r2SCAN+SOC run on ScRhCu2 in P4/mmm, No. 123, neutral Sc vacancy defect, 32-atom supercell finished: N(E) within ~0.4 eV of EF = 0.265 states/eV per atom
GGA-PBEsol run on Co3Pd4Ni in P-6m2 finished: N(E) within ~0.4 eV of EF = 1.147 states/eV per atom, degree of spin polarisation around EF = -65.38 %, shear modulus (VRH average) = 76.25 GPa, Hill Young's modulus EH = 204.2 GPa, elastic stiffness coefficient c11 = 329.3 GPa, elastic stiffness coefficient c12 = 164.1 GPa
HSE run on SnSi3 in P3m1 finished: N(E) within ~0.4 eV of EF = 0.052 states/eV per atom
r2SCAN+D3(BJ)-ATM run on Y5In3 in C2/c, No. 15, Zr replacing Y (6-fold site), 1/20 substitution (remark: doubtful: the average over energy may be far from the value at the Fermi level itself, and can even change the other way) finished: N(E) within ~0.4 eV of EF = 0.797 states/eV per atom
v2-sregTM run on Y2ZrPd9 in P4/mmm finished: N(E) within ~0.4 eV of EF = 0.390 states/eV per atom
HISS run on Ca6TaO8 in I4/mmm, No. 139, N replacing O (6-fold site), 1/16 substitution finished: N(E) within ~0.4 eV of EF = 0.237 states/eV per atom
GFN1-xTB (tight binding) run on Ge3C2 in I-4m2 finished: N(E) within ~0.4 eV of EF = 0.017 states/eV per atom
r2SCAN+SOC run on ZnIr2Sn2 in P-3m1 finished: N(E) within ~0.4 eV of EF = 0.392 states/eV per atom
r²SCAN run on MgZr4Cu in P4/mmm, No. 123, Al replacing Mg, 1/4 substitution finished: N(E) within ~0.4 eV of EF = 0.828 states/eV per atom
GGA-PBEsol run on CaY2Cu6 in P6/mmm, No. 191, neutral Y vacancy defect, 27-atom supercell finished: N(E) within ~0.4 eV of EF = 0.538 states/eV per atom
r2SCAN+rVV10 run on TaCoNiSi3 in R3m, Au substituting for Co, 1 in 4 (remark: doubtful: the average over energy may be far from the value at the Fermi level itself, and can even change the other way) finished: N(E) within ~0.4 eV of EF = 0.299 states/eV per atom
LDA run on CSi7 in C2/m, No. 12 finished: N(E) within ~0.4 eV of EF = 0.418 states/eV per atom
GGA-PBEsol run on Ti3WAl2 in P4/mmm, No. 123, neutral W vacancy defect, 24-atom supercell finished: N(E) within ~0.4 eV of EF = 0.832 states/eV per atom
LDA run on Zr3AlC2 MAX phase, Bi replacing Zr (6-fold site), 1/18 substitution finished: N(E) within ~0.4 eV of EF = 0.345 states/eV per atom
HSE run on KFe2Se3 in Cmcm, No. 63 finished: N(E) within ~0.4 eV of EF = 0.299 states/eV per atom, degree of spin polarisation around EF = 73.32 %, largest atomic spin magnetic moment = 2.579 μ_B [experimental value: ordered moment = 2.1 μB (for Fe, 5 K, neutron powder diffraction)]
optPBE-vdW run on Zr2TiPdNi3P4 in Pm finished: N(E) within ~0.4 eV of EF = 0.404 states/eV per atom
TM run on TaWSi4 in C2/m, No. 12 finished: N(E) within ~0.4 eV of EF = 0.244 states/eV per atom
vdW-DF3-opt1 run on 211 MAX phase Ti2AlC, Rh replacing Ti, 1/16 substitution finished: N(E) within ~0.4 eV of EF = 0.482 states/eV per atom
rev-vdW-DF2 run on TaW2B4 in Immm, No. 71 finished: N(E) within ~0.4 eV of EF = 0.323 states/eV per atom
WC run on WMo4Rh5 in P4/mmm, No. 123, Pd replacing Rh (site 3 of 3), 20% Pd-doped finished: N(E) within ~0.4 eV of EF = 0.701 states/eV per atom
WC run on SrCa2Mg9 in R-3m, No. 166 finished: N(E) within ~0.4 eV of EF = 0.615 states/eV per atom
LDA run on Mg5Si3 in I4/mcm, No. 140, Zn replacing Mg (5-fold site), 1/40 substitution (remark: doubtful: the cells may differ in a second way, such as a distortion that only some of them made, so their differences needn't come from the stated change) finished: N(E) within ~0.4 eV of EF = 0.337 states/eV per atom
r2SCAN+D3(BJ)-ATM run on Au12CuIn3 in Amm2, No. 38, neutral Au vacancy defect (site 1 of 7), 32-atom supercell finished: N(E) within ~0.4 eV of EF = 0.304 states/eV per atom
BLYP run on LaScAgGa in F-43m, neutral Ag vacancy, 32-atom cell finished: N(E) within ~0.4 eV of EF = 1.004 states/eV per atom
LDA run on C15 YbFe2 in Fd-3m, Zn substituting for Fe, 1 in 16 finished: N(E) within ~0.4 eV of EF = 3.169 states/eV per atom, degree of spin polarisation around EF = -27.74 %, net spin magnetic moment per cell = 20.42 μ_B, largest atomic spin magnetic moment = 1.483 μ_B
r²SCAN run on RhPtSi in F-43m, No. 216, Fe replacing Pt, 1/8 substitution finished: N(E) within ~0.4 eV of EF = 0.339 states/eV per atom, degree of spin polarisation around EF = -17.22 %, net spin magnetic moment per cell = 3.416 μ_B, largest atomic spin magnetic moment = 3.050 μ_B
r²SCAN run on MgHf2Rh4Zn in R-3m, No. 166, neutral Rh antisite on the Zn site, 32-atom supercell (remark: doubtful) finished: N(E) within ~0.4 eV of EF = 0.350 states/eV per atom
GGA-PBEsol run on Pt4GaSn in P4/mmm, Zn substituting for Ga, 1 in 4 finished: N(E) within ~0.4 eV of EF = 0.363 states/eV per atom
r2SCAN+rVV10 run on Rh5Pt in P-62m, No. 189, neutral Rh antisite on the Pt site, 36-atom supercell finished: N(E) within ~0.4 eV of EF = 1.685 states/eV per atom
vdW-DF2 run on V15Ru in Pm-3m, neutral V vacancy (site 3 of 4), 32-atom cell finished: N(E) within ~0.4 eV of EF = 1.403 states/eV per atom
MS2 run on Ca2Au3InGa4 in P-4m2, No. 115 finished: N(E) within ~0.4 eV of EF = 0.385 states/eV per atom
BEEF-vdW run on CoPdNi in P3m1, No. 156, Au replacing Pd (site 1 of 4), 8.33% Au-doped finished: N(E) within ~0.4 eV of EF = 1.224 states/eV per atom, degree of spin polarisation around EF = -65.69 %, net spin magnetic moment per cell = 31.94 μ_B, largest atomic spin magnetic moment = 1.833 μ_B